{"compound": "AlF3", "space_group": "Pm-3m", "system": "-2% biaxial strain in the (001) plane", "method": "PET-MAD-S 1.6 (machine-learned potential)", "atomic volume [A^3/atom]": 11.2, "experimental value": "unstrained AlF3 (R-3c): volume 10.92 Å³/atom (diffraction)"}
{"compound": "cubic silver oxide", "system": "-0.8% (110) biaxial strain", "method": "MACE-MPA-0+D3(BJ) (machine-learned potential)", "atomic volume [A^3/atom]": 18.1, "experimental value": "unstrained Ag2O (Pn-3m): volume 17.50 Å³/atom (diffraction)"}
{"compound": "Hf₂Zr₂WC₅", "space_group": "R-3m", "system": "+1% (0001) biaxial strain, out-of-plane dimension fixed", "method": "PBEsol", "density of states N(E) averaged over approximately E_F ± 0.2 eV [states/eV per atom]": 0.232, "energy relative to the unstrained structure [meV/atom]": 4.630, "mean in-plane stress (negative in compression) [GPa]": 6.198}
{"compound": "TaNbC", "space_group": "P3m1", "system": "+3% (11-20) biaxial strain", "method": "SevenNet-l3i5 (machine-learned potential)", "energy relative to the unstrained structure [meV/atom]": 31.53, "mean in-plane stress (negative in compression) [GPa]": 11.39}
{"compound": "ScZnAlC₂", "space_group": "P-4m2", "method": "MACE-MPA-0 (machine-learned potential)", "elastic stiffness coefficient c11 [GPa]": 167.7, "elastic stiffness coefficient c12 [GPa]": 170.0, "elastic stiffness coefficient c13 [GPa]": 67.71, "elastic stiffness coefficient c33 [GPa]": 177.8, "elastic stiffness coefficient c44 [GPa]": -27.05}
{"compound": "CdPbAsCl", "space_group": "P3m1", "system": "at 4.5 GPa", "method": "vdW-DF-cx", "density of states N(E) averaged over approximately E_F ± 0.2 eV [states/eV per atom]": 0.198}
{"compound": "HfZrTi2O8", "space_group": "C222", "system": "+3% uniaxial strain along [010]", "method": "HSE06", "calculated bandgap energy [eV]": 3.86}
{"compound": "gamma-P3N5", "space_group": "Imm2", "method": "HSE06@PBE", "calculated bandgap energy [eV]": 4.16, "experimental value": "P3N5 (amorphous): optical gap 5.1 eV (film, approximate value)"}